DFT results

Compound & Space group & experimental value & Theory & Average volume per atom [Å³ per atom] \\
\hline
tetragonal ordered PtSe0.5S0.5 & P-4m2, #115 & - & r2SCAN & 20 \\
NiAs-type MgS & P63/mmc, #194 & MgS (Fm-3m): volume = 17.61 Å³/atom (diffraction) & r2SCAN+rVV10 & 18 \\
CaMn(CO3)2 & P-3 & - & r2SCAN+U & 13 \\
cubic Zr6TmN8 & Fm-3m, #225 & - & r2SCAN & 13 \\
tetragonal V2Nb5Si & I4/mcm, #140 & - & r2SCAN & 16 \\
trigonal CuHfPS & P3m1, #156 & - & r2SCAN & 18 \\
monoclinic Cu2LiNaO4 & P2/m, #10 & - & r2SCAN+U & 10 \\
trigonal Ti2CH2 & P-3m1, #164 & - & r2SCAN+D4 & 8 \\
Zn2GeO4 & I-42d & Zn2GeO4 (R-3): volume = 13.41 Å³/atom (diffraction) & r2SCAN & 12 \\
Al2ZrTi2Si2O13 & P312 & - & r2SCAN & 11 \\
orthorhombic SnSe & Pnma, #62 & SnSe (Fm-3m): volume = 27.27 Å³/atom (diffraction) & HSE06+D3 & 25 \\
La2BeB2O7 & P-421m & - & HSE06 & 11 \\
monoclinic Nb3La3Sr2O14 & C2, #5 & - & r2SCAN & 15 \\
monoclinic SnAgNaS3 & Cc, #9 & - & r2SCAN & 26 \\
orthorhombic Al3Zn2MgSb3Te3 & Pmn21, #31 & - & r2SCAN & 30 \\
orthorhombic GaCuS2 & Pna21, #33 & GaCuS2 (I-42d): volume = 18.75 Å³/atom (diffraction) & r2SCAN & 19 \\